First-principles data

Crystal; Space group; System; Functional; Remark; Result; experimental value
delta′-NbN (11-20); P6_3/mmc, #194; film thickness 5.9 Å; PET-OMAD-S (machine-learned potential); -; surface energy σ 2.5 J m-2; -
Mo3Ta2HfC6; Pm, #6; -; PBEsol; -; mean separation ⟨d⟩ between molybdenum and its 6 closest neighbors 2.200 Å; -
β-Ge3N4; P63/m; Bi substituting for Ge, 1 in 12; r2SCAN; -; "lattice constant a 8.148 Å; c-axis lattice parameter 3.139 Å; average of the 4 shortest interatomic distances from the doping site 2.143 Å; ΔV/V (per-atom volumes) 4.069 %"; -
ordered PtS0.5Se0.5Te; P3m1, #156; -; PET-OMat-S (machine-learned potential); -; "modulus of rigidity (Hill average) 32.12 GPa; modulus of elasticity (Hill average) 79.00 GPa; elastic stiffness constant C11 146.7 GPa; elastic stiffness constant C12 47.01 GPa; elastic stiffness constant C13 26.68 GPa; elastic stiffness constant C33 40.28 GPa"; -
ferroelectric TaLiO3 (11-20); -; film thickness 10.3 Å; PW91; doubtful: it includes the strain energy of another functional's geometry; surface energy σ 1.1 J m-2; -
ScGe2SbTe5; P3m1; -; rVV10; -; E_form -0.4 eV per atom; -
ilmenite BiNaO3; -; -; r²SCAN+rVV10; -; average volume per atom 14 Å³/atom; volume 14.30 Å³/atom (diffraction)
NbTaO5 (010); Cm, #8; film thickness 9.6 Å; PBEsol; doubtful: it includes the strain energy of another functional's geometry; surface energy σ 0.9 J m-2; -
GeSiO4; Pmn21; (100) surface, 8.4 Å film; PBE+D3(BJ); doubtful: it includes the strain energy of another functional's geometry; surface energy σ 2.3 J m-2; -
NiCoGeSi (010); Pmc2_1, #26; film thickness 11.8 Å; PBE; -; surface energy σ 1.9 J m-2; -
Al6GaSiAs8; P1, #1; two dopants in close proximity; PBEsol; -; "calculated max. energy gap near EF 1.148 eV; calculated energy of the lowest unoccupied state relative to the highest occupied state 0.000 eV"; -
Ir6ThLaB4; P6/mmm, #191; -; r2SCAN; -; average volume per atom 14 Å³/atom; -
Ta3NbC4; C2/m; (010) surface, 4.7 Å film; PBEsol; -; surface energy σ 3.7 J m-2; -
ordered Ga0.4Al0.6; C2/m, #12; -; PBE; -; average DOS within approximately ±0.2 eV of the Fermi level 0.405 states/eV per atom; -
beta-Si3N4; P6_3/m, #176; -; PBE; doubtful: it includes the strain energy of another functional's geometry; E_form -1.1 eV per atom; formation enthalpy -828 kJ/mol, or -1.226 eV/atom (powder, 298.15 K, fluorine combustion calorimetry)
ZnSiN2 (11-20); R-3m, #166; film thickness 7.1 Å; PBE; -; ionization potential (IP) 4.5 eV; -
ZnHgTe2; R3m; (11-20) surface, 4.5 Å film; PBE; -; ionization potential (IP) 5.3 eV; -
Al2VSc (110); Pmmm, #47; film thickness 6.9 Å; PBEsol; -; average DOS within approximately ±0.2 eV of the Fermi level 1.300 states/eV per atom; -
GaAl5As4Sb2; P1, #1; -; AM05; -; average volume per atom 25 Å³/atom; -
AlCo (11-20); R-3m, #166; film thickness 6.8 Å; PBE; -; surface energy σ 1.8 J m-2; -
Al3Cu4 (11-20); R-3m, #166; film thickness 5.4 Å; PBEsol; -; "average nearest-neighbor distance 2.473 Å; film thickness (nucleus to nucleus) 4.320 Å; minimum nearest-neighbour distance 2.393 Å"; -
1T-PdTe2 (10-10); -; film thickness 3.5 Å; optB88-vdW; -; ionization potential (IP) 4.5 eV; -
B2NP; Cm, #8; neutral boron vacancy (V_B) (site 6 of 6), 24-atom host supercell, chemical potentials taken from the elemental phases; r2SCAN; doubtful: it includes the strain energy of another functional's geometry; formation energy 2.8 eV; -
ordered Mg0.25Cd0.5Zn0.25Te; Amm2, #38; antimony incorporated on the tellurium sublattice (Sb_Te) (next to 2 Cd, 1 Mg and 1 Zn), 1 in every 16 substituted; r2SCAN; -; "calculated max. energy gap near EF 1.307 eV; calculated energy of the lowest unoccupied state relative to the highest occupied state 0.000 eV"; -
ordered Mg0.5Cd0.5I0.5Cl1.5; -; 2D sheet; PBEsol; -; ionization potential (IP) 6.8 eV; -
MoNbSe4; Cm, #8; neutral niobium vacancy (V_Nb), 36 atoms per supercell; GFN1-xTB (tight binding); -; average DOS within approximately ±0.4 eV of the Fermi level 0.805 states/eV per atom; -
Zn2SSe; P-4m2; In substituting for Zn (next to 4 S), 1 in 16; PBEsol; -; "calculated max. energy gap near EF 1.157 eV; calculated energy of the lowest unoccupied state relative to the highest occupied state 0.000 eV"; -
ordered Cd0.5Zn0.5S; P3m1, #156; selenium incorporated on the sulfur sublattice (Se_S) (next to 3 Cd and 1 Zn), 1 in every 18 substituted; HSE06@PBE; -; "calculated max. energy gap near EF 2.315 eV; calculated energy of the lowest unoccupied state relative to the highest occupied state 2.315 eV"; -
FeMnP2Te6; R3, #146; 2D sheet, 2-layer-thick film; rVV10; -; "N(EF) 0.610 states/eV per atom; DOS spin polarization near EF -47.81 %; max. atomic spin moment ms 3.005 Bohr magnetons"; -
CoPtNiAl3; C2/m; Ir substituting for Pt, 1 in 4; r2SCAN; -; "average DOS within approximately ±0.4 eV of the Fermi level 0.294 states/eV per atom; DOS spin polarization near EF -3.28 %; max. atomic spin moment ms 1.294 Bohr magnetons"; -
K2SiF6; -; slab cut parallel to the (110) plane, approximately 12 Å thick, with Br on the outermost F sites; HSE06; -; ionization potential (IP) 4.8 eV; -
La8O4SeS7; P1, #1; -; PBE+D3(BJ); doubtful; effective mass of electrons 1.54 m₀; -